- CdZn2S3 (space group No. 119), +2.25% equibiaxial strain in (001): GGA-PBEsol volume 21.2 Å³ per atom
- TlInCl2F4 (space group No. 12): r²SCAN volume 18.1 Å³ per atom
- Ba3SrO4 (space group No. 65): optB88-vdW volume 20.4 Å³ per atom
- K2PbBi2 (space group Ibam): rev-vdW-DF2 volume 44.4 Å³ per atom
- Rb2Ag2SeTe (space group P-6m2), -1% biaxial strain in the (10-10) plane: r²SCAN volume 31.7 Å³ per atom
- InAl4As4Sb (space group Imm2): GGA-PBEsol volume 25.0 Å³ per atom
- Ca2RuH6 (space group No. 225): GGA-PBEsol volume 10.0 Å³ per atom
- NiAu4Ag (space group No. 123): MACE-MPA-0 (machine-learned potential) volume 16.8 Å³ per atom
- hexagonal PdTe: N12 volume 20.9 Å³ per atom [measured: volume = 21.17 Å³/atom (diffraction)]
- Be2ZnHgS4 (space group No. 111), +0.5% equibiaxial strain in (001): LDA volume 17.4 Å³ per atom
- HfSn4S6Se4 (space group No. 156), -1.5% equibiaxial strain in (0001): rVV10 volume 24.3 Å³ per atom
- TiSnPtS6 (space group P3m1): optB88-vdW volume 20.9 Å³ per atom
- IrCuMg4 (space group P4/mmm): HSE volume 20.5 Å³ per atom
- RuPd2NiGe2 (space group No. 115): r²SCAN volume 14.4 Å³ per atom
- Mg2Sb2O7 (space group No. 12): HSE volume 13.7 Å³ per atom
- HfAsSb (space group No. 129): r²SCAN volume 22.1 Å³ per atom
- ZrWAlC (space group P-3m1): LDA volume 14.7 Å³ per atom
- TaPd6Sn (space group P4/mmm): r²SCAN+rVV10 volume 15.4 Å³ per atom
- Cu2AgZn (space group Pm): r²SCAN volume 13.5 Å³ per atom
- HgZn3S3Se (space group No. 156): r²SCAN volume 21.9 Å³ per atom
- ZrZnAg2 (space group No. 119): r²SCAN-L volume 17.8 Å³ per atom
- zinc-blende AlAs: revTPSS volume 23.0 Å³ per atom [measured: volume = 22.67 Å³/atom (diffraction)]
- InAl2NAs2 (space group No. 8), under 12 GPa: r²SCAN-L volume 17.4 Å³ per atom
- Zr3NbGa2C2 (space group No. 156): PET-OMat-S (machine-learned potential) volume 16.4 Å³ per atom
- Co2C (space group Pnnm), -1.5% biaxial strain in the (001) plane: LAK volume 9.1 Å³ per atom [measured: unstrained Co2C (Pnnm): volume = 9.38 Å³/atom (diffraction)]
- YRh2Ga3 (space group P6/mmm): r²SCAN volume 16.9 Å³ per atom
- Fe2Pd2Al (space group No. 166): GGA-PBEsol volume 13.2 Å³ per atom
- WC-type TaN: GGA-PBEsol volume 10.6 Å³ per atom [measured: volume = 10.78 Å³/atom (diffraction)]
- MgZrIrTl (space group No. 216): CAM-B3LYP volume 18.1 Å³ per atom
- Sr2AuSb (space group No. 123): AM05 volume 29.8 Å³ per atom
- Nb6RuSn (space group Pm-3): HSE volume 17.5 Å³ per atom
- BaNaN (space group No. 107): AM05 volume 20.7 Å³ per atom